DFT results

[r2SCAN] intermetallic CaAgBi (F-43m): E_form = -0.63 eV atom⁻¹
[r²SCAN+rVV10] niobium palladium silicide NbPdSi (P-62m): computed band gap = 0.00 eV
[HSE06+D3(BJ)] InS3Sb (Cmc21): computed smallest valence-to-conduction band gap at the same k-point = 1.767 eV, hole effective mass (harmonic mean over directions) = 0.490 m_e
[rVV10] N (C2/c): computed smallest valence-to-conduction band gap at the same k-point = 7.237 eV; vs expt.: N2 (Pa-3): optical gap = 8.5 eV (film, 6 K, VUV absorption)